Calculated properties

1. ordered GeS0.5Se0.5 in #166: GGA-PBE a-axis length 3.925 Å, unit cell dimension c 19.21 Å, D_calc 4.983 g cm⁻³, mean nearest-neighbor separation 2.755 Å
2. Fe-Pt-Ni compound FePtNi6 in #123: GGA-PBEsol a-axis length 3.550 Å, unit cell dimension c 7.077 Å, D_calc 11.23 g cm⁻³, mean nearest-neighbor separation 2.467 Å, shortest center-to-vertex distance in the Ni coordination polyhedron 2.452 Å, maximum first-shell bond length around nickel 2.561 Å
3. ordered PtS0.5Se1.5 in #6: PBE+D3(BJ) a-axis length 4.780 Å, b lattice parameter 3.723 Å, unit cell dimension c 6.448 Å, D_calc 9.538 g cm⁻³, mean nearest-neighbor separation 2.468 Å
4. WSnS2Se2 in P3m1: rev-vdW-DF2 a-axis length 3.549 Å, unit cell dimension c 12.08 Å, D_calc 6.607 g cm⁻³, mean nearest-neighbor separation 2.552 Å
5. tungsten nitride WN in #194: GGA-PBEsol a-axis length 2.826 Å, unit cell dimension c 5.764 Å, D_calc 16.48 g cm⁻³, mean nearest-neighbor separation 2.177 Å; vs expt.: WN (phase not stated): density 15940 kg/m³, or 15.94 g/cm³
6. Mn2AsCl in P4mm, +2.4% biaxial strain in the (001) plane: rev-vdW-DF2 a-axis length 3.996 Å, unit cell dimension c 5.170 Å, D_calc 4.430 g cm⁻³, mean nearest-neighbor separation 2.440 Å, shortest center-to-vertex distance in the As coordination polyhedron 2.463 Å, maximum first-shell bond length around arsenic 2.463 Å
7. Na6SbBi in #187, ε_[1-100] = +0.5%, uniaxial: GGA-PBE a-axis length 5.443 Å, unit cell dimension c 9.647 Å, D_calc 3.156 g cm⁻³, mean nearest-neighbor separation 3.158 Å, shortest center-to-vertex distance in the Na coordination polyhedron 3.134 Å, maximum first-shell bond length around sodium 3.558 Å
8. calcium zirconium cobalt silicide CaZrCo4Si4 in #12: GGA-PBEsol a-axis length 10.32 Å, b lattice parameter 3.787 Å, unit cell dimension c 7.550 Å, D_calc 5.791 g cm⁻³, mean nearest-neighbor separation 2.353 Å, lattice parameter β (conventional cell) 111.3 deg
9. Th-Co compound ThCo3 in #166: GGA-PBEsol a-axis length 4.889 Å, unit cell dimension c 24.49 Å, D_calc 12.05 g cm⁻³, mean nearest-neighbor separation 2.520 Å, shortest center-to-vertex distance in the Th coordination polyhedron 2.823 Å, maximum first-shell bond length around thorium 3.371 Å; vs expt.: a = 5.038, c = 24.64 Å (PuNi3 type)
10. ordered In0.75Ga0.25P in #215, (111) plane strained biaxially by -1.2%: GGA-PBE a-axis length 5.810 Å, D_calc 4.556 g cm⁻³, mean nearest-neighbor separation 2.460 Å, shortest center-to-vertex distance in the In coordination polyhedron 2.550 Å, maximum first-shell bond length around indium 2.566 Å, ε⊥ (normal to the (111) plane) 0.649 %
11. YAl2GaN4 in Cmmm, +1.5% biaxial strain in the (010) plane: GGA-PBE a-axis length 6.285 Å, b lattice parameter 8.524 Å, unit cell dimension c 3.186 Å, D_calc 5.226 g cm⁻³, mean nearest-neighbor separation 2.103 Å, shortest center-to-vertex distance in the N coordination polyhedron 2.014 Å
12. Bi2O2Te in #160, pressurized to 8 GPa: rev-vdW-DF2 a-axis length 3.805 Å, unit cell dimension c 22.83 Å, D_calc 10.05 g cm⁻³, mean nearest-neighbor separation 2.526 Å, shortest center-to-vertex distance in the Te coordination polyhedron 2.935 Å, maximum first-shell bond length around tellurium 2.935 Å
13. ordered InTe0.5S0.5 in #46: r²SCAN a-axis length 6.851 Å, b lattice parameter 8.376 Å, unit cell dimension c 8.323 Å, D_calc 5.414 g cm⁻³, mean nearest-neighbor separation 2.811 Å, shortest center-to-vertex distance in the Te coordination polyhedron 2.825 Å
14. hexagonal BN, pressurized to 2 GPa: rev-vdW-DF2 a-axis length 2.505 Å, unit cell dimension c 6.268 Å, D_calc 2.419 g cm⁻³, mean nearest-neighbor separation 1.446 Å; vs expt.: BN (graphite-like, P63/mmc) at ambient pressure: density 2.25 g/cm³ (crystal specific gravity); BN (hexagonal, graphite-like, P63/mmc) at ambient pressure: a = 2.504, c = 6.674 Å
15. palladium nickel silicide PdNiSi2 in #31, ε_[001] = -0.5%, uniaxial: GGA-PBEsol a-axis length 3.405 Å, b lattice parameter 5.362 Å, unit cell dimension c 5.796 Å, D_calc 6.945 g cm⁻³, mean nearest-neighbor separation 2.331 Å, shortest center-to-vertex distance in the Pd coordination polyhedron 2.329 Å
16. MnP-type WP: GGA-PBE a-axis length 5.754 Å, b lattice parameter 3.269 Å, unit cell dimension c 6.252 Å, D_calc 12.13 g cm⁻³, mean nearest-neighbor separation 2.474 Å, shortest center-to-vertex distance in the W coordination polyhedron 2.474 Å; vs expt.: a = 5.722, b = 3.243, c = 6.211 Å (MnP-type orthorhombic, 300 K, Pnma setting, powder X-ray diffraction, on the paper's own axes), density 12.3 g/cm³ (MnP-type)
17. rubidium molybdenum nickel oxide RbMo2NiO7 in #13: PBE+U a-axis length 8.639 Å, b lattice parameter 5.112 Å, unit cell dimension c 7.260 Å, lattice parameter β (conventional cell) 101.5 deg
18. Ti8Al2C3N3 in #156: GGA-PBE a-axis length 3.041 Å, unit cell dimension c 23.50 Å, D_calc 4.544 g cm⁻³, mean nearest-neighbor separation 2.200 Å
19. Co4InGe in P-6m2: GGA-PBE a-axis length 4.208 Å, unit cell dimension c 5.059 Å, D_calc 9.057 g cm⁻³, mean nearest-neighbor separation 2.428 Å
20. ordered NiGe0.25Si0.75 in #6, (001) plane strained biaxially by +1.2%: GGA-PBEsol a-axis length 5.245 Å, b lattice parameter 3.406 Å, unit cell dimension c 5.513 Å, D_calc 6.603 g cm⁻³, mean nearest-neighbor separation 2.290 Å, shortest center-to-vertex distance in the Ni coordination polyhedron 2.269 Å
21. ordered LaBr1.5I1.5 in #174: GGA-PBE a-axis length 8.584 Å, unit cell dimension c 4.553 Å, D_calc 5.133 g cm⁻³, mean nearest-neighbor separation 3.201 Å
22. CdZn2S3 in I-4m2, -1% biaxial strain in the (001) plane: GGA-PBE a-axis length 3.909 Å, unit cell dimension c 17.17 Å, D_calc 4.296 g cm⁻³, mean nearest-neighbor separation 2.394 Å, shortest center-to-vertex distance in the Zn coordination polyhedron 2.364 Å, maximum first-shell bond length around zinc 2.370 Å
23. Na2CO3 in #194, (0001) plane strained biaxially by +3%: GGA-PBE a-axis length 5.431 Å, unit cell dimension c 6.159 Å, D_calc 2.238 g cm⁻³, mean nearest-neighbor separation 1.721 Å, shortest center-to-vertex distance in the C coordination polyhedron 1.301 Å, maximum first-shell bond length around carbon 1.301 Å; vs expt.: unstrained Na2CO3 (C2/m): density 2.54 g/cm³ (298 K); unstrained Na2CO3 (α, Na2SO4(I) type, P63/mmc): a = 5.22, c = 6.75 Å (high-temperature hexagonal phase)
24. HfW2TiO8 in Cmmm, +0.5% uniaxial strain along [001]: r²SCAN a-axis length 6.677 Å, b lattice parameter 6.894 Å, unit cell dimension c 5.931 Å, D_calc 8.784 g cm⁻³, mean nearest-neighbor separation 1.994 Å, shortest center-to-vertex distance in the Hf coordination polyhedron 2.049 Å